DFT results

Calculations on ScInGa<sub>2</sub>O<sub>6</sub> (P-3m1) (biaxially strained by -3% in the (10-10) plane) with DFT-PBEsol (remark: without LO-TO splitting) yield a highest Γ-point phonon frequency of 715 cm^-1.
With DFT-PBEsol, we obtain for a sheet of CuTe (remark: without LO-TO splitting) a highest Γ-point phonon frequency of 230 cm^-1.
With DFT-PBEsol, we obtain for Ba<sub>2</sub>ZrSnO<sub>6</sub> (P4/mmm) (uniaxial strain ε = +3% along [001]) (remark: without LO-TO splitting) a highest Γ-point phonon frequency of 625 cm^-1.
Calculations on alpha-cadmium sulphate (Pmn2₁) (+3% biaxial strain in (001), no Poisson relaxation) with DFT-PBE (remark: without LO-TO splitting) yield a highest Γ-point phonon frequency of 1081 cm^-1.
Calculations on a freestanding sheet of SnSe<sub>2</sub> with DFT-PBEsol (remark: without LO-TO splitting) yield a highest Γ-point phonon frequency of 263 cm^-1.
With MACE-MPA-0 (machine-learned potential), we obtain for AgAlTe<sub>2</sub> (R3m) (remark: without LO-TO splitting) a highest Γ-point phonon frequency of 306 cm^-1.
With PET-OMat-S (machine-learned potential), we obtain for ilmenite-type ZnSnO3 (R-3) (+3% biaxial strain in the (0001) plane) (remark: without LO-TO splitting) a highest Γ-point phonon frequency of 552 cm^-1.
Calculations on SiTiN<sub>2</sub>F<sub>2</sub> (Cmmm) with DFT (LDA) (remark: doubtful; without LO-TO splitting) yield a highest Γ-point phonon frequency of 883 cm^-1.
With DFT-PBEsol, we obtain for AlCl2 (Pnna) (on the lattice of GaCl2) (remark: without LO-TO splitting) a highest Γ-point phonon frequency of 500 cm^-1.
With DFT-PBEsol, we obtain for ordered Sc<sub>0.5</sub>In<sub>0.5</sub>N (R-3m) (biaxially strained by +1% in the (10-10) plane) (remark: without LO-TO splitting) a highest Γ-point phonon frequency of 569 cm^-1.
With DFT-PBE, we obtain for Ga<sub>3</sub>P<sub>2</sub>As (P3m1) (remark: without LO-TO splitting) a highest Γ-point phonon frequency of 355 cm^-1.
With SevenNet-l3i5 (machine-learned potential), we obtain for MgZnAl<sub>4</sub>O<sub>8</sub> (F-43m) (remark: without LO-TO splitting) a highest Γ-point phonon frequency of 739 cm^-1.
With DFT-PBE, we obtain for wurtzite SnC (under biaxial strain of +1.5% in the (0001) plane, other dimensions fixed) (remark: without LO-TO splitting) a highest Γ-point phonon frequency of 596 cm^-1.
With MACE-MPA-0 (machine-learned potential), we obtain for Ge5Si7 (P3m1) (remark: without LO-TO splitting) a highest Γ-point phonon frequency of 391 cm^-1.
Calculations on a sheet of SrPbPBr (on the lattice of SrPbPI) with DFT-PBEsol (remark: without LO-TO splitting) yield a highest Γ-point phonon frequency of 268 cm^-1.
With PET-OMat-S (machine-learned potential), we obtain for ordered Ga<sub>0.5</sub>Al<sub>0.5</sub>P (P-4m2) (remark: without LO-TO splitting) a highest Γ-point phonon frequency of 424 cm^-1.
With PET-OMAD-S (machine-learned potential), we obtain for fluorite-type PtAl<sub>2</sub> (biaxially strained by +1% in the (001) plane) (remark: without LO-TO splitting) a highest Γ-point phonon frequency of 302 cm^-1.
In experiments on In2O3 (Ia-3), the highest zone-centre phonon is 636 cm⁻¹ (at 10 K, by Raman spectroscopy, on a single crystal). Calculations on In<sub>2</sub>O<sub>3</sub> (P-4m2) with SevenNet-l3i5 (machine-learned potential) (remark: without LO-TO splitting) yield a highest Γ-point phonon frequency of 566 cm^-1.
With DFT (LDA), we obtain for Hf<sub>2</sub>Ag (I4/mmm) (remark: without LO-TO splitting) a highest Γ-point phonon frequency of 163 cm^-1.
Experiment gives unstrained MgF2 (P42/mnm) a highest zone-centre phonon of 515 cm⁻¹ (polarized Raman scattering at room temperature). Calculations on sellaite (MgF<sub>2</sub>) (biaxially strained by -1.2% in the (001) plane) with PBE+D3 (remark: without LO-TO splitting) yield a highest Γ-point phonon frequency of 523 cm^-1.
With Stillinger-Weber (force field), we obtain for Cd<sub>2</sub>HgS<sub>3</sub> (Imm2) (under biaxial strain of -2.25% in the (001) plane, other dimensions fixed) (remark: without LO-TO splitting) a highest Γ-point phonon frequency of 390 cm^-1.
Calculations on SrPbZr<sub>2</sub>O<sub>6</sub> (I-42m) (biaxially strained by +3% in the (001) plane) with MACE-MPA-0 (machine-learned potential) (remark: without LO-TO splitting) yield a highest Γ-point phonon frequency of 753 cm^-1.
With DFT-PBEsol, we obtain for VMoN<sub>2</sub> (P-6m2) (biaxially strained by +2% in the (0001) plane) (remark: without LO-TO splitting) a highest Γ-point phonon frequency of 619 cm^-1.
Calculations on TiTaC<sub>2</sub> (Pmmn) (uniaxial strain ε = +2.4% along [100]) with DFT-r2SCAN (remark: without LO-TO splitting) yield a highest Γ-point phonon frequency of 657 cm^-1.
As measured, unstrained ZnCr2O4 (cubic spinel, Fd-3m) has a highest zone-centre phonon of 688 cm⁻¹ (single crystal, 300 K, Raman scattering). With rigid-ion Morse (force field), we obtain for ZnCr2O4 (Fd-3m) (+2.4% biaxial strain in the (001) plane, other dimensions held) (remark: not the ground state; without LO-TO splitting) a highest Γ-point phonon frequency of 789 cm^-1.
Calculations on Ba<sub>2</sub>CaTi<sub>3</sub>O<sub>9</sub> (P-3m1) with MACE-MPA-0+D3(BJ) (machine-learned potential) (remark: without LO-TO splitting) yield a highest Γ-point phonon frequency of 791 cm^-1.
Calculations on GeSSe (P3m1) with DFT (LDA) (remark: without LO-TO splitting) yield a highest Γ-point phonon frequency of 349 cm^-1.
Calculations on α-LiAlO<sub>2</sub> (uniaxial strain ε = +1.6% along [1-100]) with DFT-PBE (remark: without LO-TO splitting) yield a highest Γ-point phonon frequency of 696 cm^-1.
In experiments on SnO2 (P42/mnm), the highest zone-centre phonon is 779.2 cm⁻¹ (rutile, powder, Raman). Calculations on tetragonal rutile SnO<sub>2</sub> with rigid-ion Morse (force field) (remark: without LO-TO splitting) yield a highest Γ-point phonon frequency of 857 cm^-1.
Calculations on ordered W<sub>0.25</sub>Mo<sub>0.75</sub>N (P-3m1) with PET-OMat-S (machine-learned potential) (remark: without LO-TO splitting) yield a highest Γ-point phonon frequency of 621 cm^-1.
Calculations on CdHgSe2 (P-4m2) (+1% biaxial strain in the (001) plane, other dimensions held) with SevenNet-l3i5+D3(BJ) (machine-learned potential) (remark: without LO-TO splitting) yield a highest Γ-point phonon frequency of 177 cm^-1.
With rev-vdW-DF2, we obtain for PbCl<sub>2</sub> (P6<sub>3</sub>mc) (remark: without LO-TO splitting) a highest Γ-point phonon frequency of 188 cm^-1.